DFT results

Q: What does r²SCAN give for WNb4 [C2/m] (remark: without LO-TO splitting)?
A: The top optical phonon is 212 cm⁻¹.

Q: What does r²SCAN give for monoclinic Mn2Pb2S3Te [#6] (remark: not the ground state; without LO-TO splitting)?
A: The top optical phonon is 316 cm⁻¹.

Task: estimate the PET-OMat-S (machine-learned potential) result for NiAs-type SnPt [#194] (+0.75% biaxial strain in the (0001) plane) (remark: without LO-TO splitting).
Answer: top optical phonon 183 cm⁻¹

Task: estimate the GGA-PBEsol result for SrCaN4 [C2] (+2% uniaxial strain along [010], other dimensions held) (remark: without LO-TO splitting).
Answer: top optical phonon 1585 cm⁻¹

Q: What does r²SCAN give for chalcopyrite InAgSe2 [#122] (-4.5% uniaxial strain along [110], other dimensions held) (remark: without LO-TO splitting)?
A: The top optical phonon is 221 cm⁻¹.
Experiment gives unstrained InAgSe2 (I-42d) a highest zone-centre phonon of 219 cm⁻¹ (single crystal, polarised far-infrared reflectivity at room temperature).

Q: What does r²SCAN give for orthorhombic SnGe8Pb3 [#25] (remark: without LO-TO splitting)?
A: The top optical phonon is 254 cm⁻¹.

Task: estimate the SevenNet-0 (machine-learned potential) result for orthorhombic PtCaGe [#44] (at 3 GPa) (remark: without LO-TO splitting).
Answer: top optical phonon 206 cm⁻¹

Task: estimate the GGA-PBEsol result for trigonal In4SrBaO8 [#162] (remark: without LO-TO splitting).
Answer: top optical phonon 773 cm⁻¹

Task: estimate the HSE result for trigonal Mn2SrP2 [#164] (remark: doubtful: it relaxed to a cell whose proportions differ from the given one's by over 8%; without LO-TO splitting).
Answer: top optical phonon 278 cm⁻¹

Task: estimate the PET-OMat-S (machine-learned potential) result for trigonal Al8Zr3Y [#156] (remark: without LO-TO splitting).
Answer: top optical phonon 449 cm⁻¹

Q: What does GGA-PBEsol give for rhombohedral AlFe4VSi2 [#166] (-0.75% biaxial strain in the (10-10) plane) (remark: without LO-TO splitting)?
A: The top optical phonon is 401 cm⁻¹.

Task: estimate the r²SCAN result for rhombohedral AuAg3Se2 [#155] (+2% uniaxial strain along [11-20], other dimensions held) (remark: without LO-TO splitting).
Answer: top optical phonon 201 cm⁻¹

Q: What does PET-MAD-S 1.6 (machine-learned potential) give for orthorhombic AlGaBSb3 [#44] (remark: without LO-TO splitting)?
A: The top optical phonon is 508 cm⁻¹.

Q: What does SevenNet-0+D3(BJ) (machine-learned potential) give for RbAuF6 [R-3] (remark: without LO-TO splitting)?
A: The top optical phonon is 549 cm⁻¹.

Task: estimate the SevenNet-l3i5 (machine-learned potential) result for Co4Ti3Fe [Im-3m] (remark: without LO-TO splitting).
Answer: top optical phonon 225 cm⁻¹

Task: estimate the HSEsol result for α-Hf (remark: without LO-TO splitting).
Answer: top optical phonon 96 cm⁻¹

Q: What does GGA-PBEsol give for cubic Al4NbTi [#216] (remark: without LO-TO splitting)?
A: The top optical phonon is 567 cm⁻¹.

Q: What does r²SCAN give for rhombohedral HgMgS2 [#160] (at 1 GPa) (remark: without LO-TO splitting)?
A: The top optical phonon is 341 cm⁻¹.

Task: estimate the rev-vdW-DF2 result for trigonal PtLaI [#164] (remark: without LO-TO splitting).
Answer: top optical phonon 166 cm⁻¹

Task: estimate the SevenNet-l3i5 (machine-learned potential) result for Ir2Ag3 [R-3m] (remark: without LO-TO splitting).
Answer: top optical phonon 161 cm⁻¹

Task: estimate the HISS result for tetragonal AuSr2O4 [#139] (remark: without LO-TO splitting).
Answer: top optical phonon 666 cm⁻¹

Q: What does HSE give for KY2NbO6 [C2/m] (on the lattice of KLa2NbO6) (remark: without LO-TO splitting)?
A: The top optical phonon is 784 cm⁻¹.

Task: estimate the r²SCAN result for tetragonal AuPdSrSi2 [#119] (+2.4% uniaxial strain along [110]) (remark: without LO-TO splitting).
Answer: top optical phonon 342 cm⁻¹

Q: What does r²SCAN give for trigonal NaCsSeF6 [#149] (remark: without LO-TO splitting)?
A: The top optical phonon is 525 cm⁻¹.